{"formula": "cubic AlN", "sg": "Fm-3m, #225", "case": "+2% uniaxial deformation along [111]", "xc": "PBEsol+D3", "remark": "without LO-TO splitting", "maximum zone-center phonon frequency (no LO-TO splitting) [cm^-1]": 470, "measured": "AlN (F-43m): highest zone-centre phonon = 646 cm⁻¹ (film, infrared spectroscopic ellipsometry)"}
{"formula": "monoclinic Ti2SiGe", "sg": "P2/m, #10", "case": "+1.5% (001) biaxial strain", "xc": "DFT (PBEsol)", "remark": "without LO-TO splitting", "maximum zone-center phonon frequency (no LO-TO splitting) [cm^-1]": 338}
{"formula": "hexagonal WMoN2", "sg": "P63/mmc, #194", "xc": "DFT (PBEsol)", "remark": "without LO-TO splitting", "maximum zone-center phonon frequency (no LO-TO splitting) [cm^-1]": 586}
{"formula": "galena (PbS)", "sg": "Fm-3m", "case": "+3.6% shear strain between [001] and [110]", "xc": "optB86b-vdW", "remark": "without LO-TO splitting", "maximum zone-center phonon frequency (no LO-TO splitting) [cm^-1]": 90, "measured": "unstrained PbS (Fm-3m): highest zone-centre phonon = 65 cm⁻¹ (at 300 K)"}
{"formula": "tetragonal GaAlBi2", "sg": "P-4m2, #115", "xc": "PBE+D3", "remark": "without LO-TO splitting", "maximum zone-center phonon frequency (no LO-TO splitting) [cm^-1]": 279}
{"formula": "orthorhombic ScSbSe3", "sg": "Pnma, #62", "xc": "PET-OMat-S+D3(BJ) (machine-learned potential)", "remark": "without LO-TO splitting", "maximum zone-center phonon frequency (no LO-TO splitting) [cm^-1]": 254}
{"formula": "rhombohedral MgCdS2", "sg": "R3m, #160", "case": "(0001) biaxial strain, ε∥ = +2%, ε⊥ = 0", "xc": "PET-OMat-S (machine-learned potential)", "remark": "without LO-TO splitting", "maximum zone-center phonon frequency (no LO-TO splitting) [cm^-1]": 306}
{"formula": "rhombohedral In4GaP2Sb3", "sg": "R3m, #160", "xc": "DFT (PBE)", "remark": "without LO-TO splitting", "maximum zone-center phonon frequency (no LO-TO splitting) [cm^-1]": 316}
{"formula": "NbS2", "case": "two-dimensional crystal", "xc": "r2SCAN meta-GGA", "remark": "without LO-TO splitting", "maximum zone-center phonon frequency (no LO-TO splitting) [cm^-1]": 390}
{"formula": "monoclinic W2MoSi6", "sg": "C2/m, #12", "case": "-0.5% (010) biaxial strain", "xc": "r2SCAN meta-GGA", "remark": "without LO-TO splitting", "maximum zone-center phonon frequency (no LO-TO splitting) [cm^-1]": 463}
{"formula": "Y2ScAlO6", "sg": "P-6m2", "xc": "DFT (PBEsol)", "remark": "without LO-TO splitting", "maximum zone-center phonon frequency (no LO-TO splitting) [cm^-1]": 823}
{"formula": "trigonal ScCu2GaO4", "sg": "P-3m1, #164", "xc": "DFT (PBE)", "remark": "without LO-TO splitting", "maximum zone-center phonon frequency (no LO-TO splitting) [cm^-1]": 713}